First-principles data

formula  space group  system  functional  result  lab value
yttrium orthoaluminate  R32, no. 155  -  HSE06  calculated VBM–CBM gap 5.79 eV  -
InAlP<sub>2</sub>  P-6m2, no. 187  -  RPBE  average Fermi velocity 3.473 10⁵ m/s; G<sub>VRH</sub> 20.61 GPa; modulus of elasticity (Hill average) 55.46 GPa; ν (Hill average) 0.345; aggregate compressional wave velocity V<sub>P</sub> 4.940 km/s; v<sub>t</sub> (polycrystal) 2.402 km/s  -
RbAuO<sub>2</sub>  Cmcm, no. 63  biaxially strained by +2.4% in the (001) plane  revPBE  volume 25.8 Å³ per atom  unstrained RbAuO2 (Cmcm): volume = 20.89 Å³/atom (diffraction)
GeSi3O8  C2  -1% biaxial strain in the (001) plane  RPBE  effective mass of electrons 0.81 m_e  -